RPBE predicts that Co<sub>3</sub>Cu<sub>3</sub>Sn<sub>2</sub> (space group Amm2) (-4.5% (001) biaxial strain) has a net spin moment of 0.37 μB per atom.
Experimentally, Th2Pd (I4/mcm) has a volume of 26.55 Å³/atom (diffraction). r²SCAN+rVV10 gives Th<sub>2</sub>Pd (space group I4/mcm) a V/N of 26.2 Å³/atom.
SevenNet-l3i5 (machine-learned potential) predicts that zinc-blende HfC (space group F-43m) has a V/N of 16.0 Å³/atom.
r²SCAN+rVV10 predicts that GaBNP (space group P-6m2) (+1% (0001) biaxial strain) has a calculated electronic band gap of 1.08 eV.
r²SCAN predicts that Ni2InAlO5 (space group P63/mmc) has a largest local spin magnetic moment μ<sub>spin</sub> of 1.630 μ_B.
GGA-PBE gives NaLiTaNbO<sub>6</sub> (space group R3) (-0.8% (0001) biaxial strain) a V/N of 11.6 Å³/atom.
GGA-PBEsol gives Sb<sub>2</sub>S<sub>2</sub>Te (space group I4/mmm) (under an applied pressure of 8 GPa) a cell length a of 4.319 Å, a c-axis length of 11.86 Å, a ρ of 6.530 g cm⁻³, a ⟨d<sub>NN</sub>⟩ of 2.753 Å, a shortest bond length from Sb to its first coordination sphere of 2.585 Å and a longest Sb–neighbour distance in the first coordination sphere of 2.585 Å.
LDA+U gives brucite-type H<sub>2</sub>CoO<sub>2</sub> (-1.5% (0001) biaxial strain, out-of-plane dimension fixed) a net spin moment of 0.60 μB per atom.
As measured, unstrained SiO2 (C2221) has a volume of 15.08 Å³/atom (diffraction). PET-OMAD-S (machine-learned potential) predicts that orthorhombic tridymite (SiO2) (space group C2221) (+1.5% uniaxial strain along [100]) has a V/N of 15.7 Å³/atom.
Experimentally, unstrained NaPN2 (I-42d) has a volume of 10.78 Å³/atom (diffraction). PET-OMAD-S (machine-learned potential) predicts that chalcopyrite NaPN<sub>2</sub> (space group I-42d) (-0.8% (001) biaxial strain) has a V/N of 10.8 Å³/atom.
Experiment gives Mg (P63/mmc) at ambient pressure a band gap of 0 eV (a metal, no gap). LDA (VWN) predicts that hcp magnesium (space group P6<sub>3</sub>/mmc) (under an applied pressure of 3 GPa) has a calculated electronic band gap of 0.00 eV.
In the lab, SiC (4H, P63mc) shows a hole mass of 1 m_e (300 K). RPBE gives 2H-SiC (space group P63mc) an orientationally averaged effective hole mass (harmonic average) of 0.692 m_0.
r²SCAN gives SnSiC<sub>2</sub> (space group P6<sub>3</sub>mc) (remark: without LO-TO splitting) a highest optical phonon frequency at Γ of 894 cm⁻¹.
r²SCAN gives a sheet of Hf2PtS5Se (remark: doubtful) an IP of 6.27 eV.
GGA-PBE gives BeGeP<sub>2</sub> (space group R3m) a formation energy per atom of -0.21 eV per atom.
In the lab, CsCl (Pm-3m) shows a highest zone-centre phonon of 101 cm⁻¹ (film, far-infrared transmission). GGA-PBEsol predicts that rock-salt cesium chloride (space group Fm-3m) (remark: without LO-TO splitting) has a highest optical phonon frequency at Γ of 98 cm⁻¹.